DFT results

In the lab, NiS2 (Pa-3) shows a volume of 15.24 Å³/atom (135 K, diffraction). At the rVV10 level, nickel disulfide (NiS2) (P21/c, no. 14) shows an atomic volume of 17.3 Å3/atom.
At the MACE-MPA-0 (machine-learned potential) level, LaAu2In2 (I4/mmm) shows an atomic volume of 24.5 Å3/atom.